DFT results

crystal, symmetry, functional, result, measured
monoclinic RbTl2In2Br5, P2, r²SCAN+rVV10, density 5.91 g/cm³; cohesive energy 2.88 eV/atom, -
Li5Tl2Sb, I4/mmm, DFT (r2SCAN), net magnetic moment 0.00 μB per atom, -
monoclinic Cs2Ti2O5, C2/m, r²SCAN+rVV10, formation energy -2.96 eV per atom, -
triclinic KH2ClF6, P-1, hybrid DFT (HSE06), volume 15.4 Å³ per atom, -
hexagonal HfS, P63/mmc, DFT (r2SCAN), density 10.06 g/cm³; cohesive energy 6.05 eV/atom; states at Fermi level 0.239 per eV per atom, -
triclinic NaPF6, P1, r²SCAN+rVV10, volume 14.8 Å³ per atom, NaPF6 (Fm-3m): volume = 13.79 Å³/atom (diffraction)
orthorhombic Na2PdAs2, Cmcm, r²SCAN+rVV10, volume 22.3 Å³ per atom, -
trigonal Cs2CeCl6, P-3m1, r²SCAN+rVV10, volume 31.7 Å³ per atom, volume = 32.48 Å³/atom (diffraction)
GaSe, C2/m, r²SCAN+rVV10, formation energy -0.60 eV per atom, GaSe (phase not stated): formation enthalpy = -161.2 kJ/mol
trigonal LiScSe2, P3m1, DFT (r2SCAN), net magnetic moment 0.00 μB per atom, -
Tl2ThSnTe4, C2/m, DD-r²SCANH with spin-orbit coupling, excess of the least direct gap over the band gap by DD-r2SCANH 0.06 eV, -
tetragonal Nb2W, I4/mmm, DFT (r2SCAN), net magnetic moment 0.00 μB per atom, -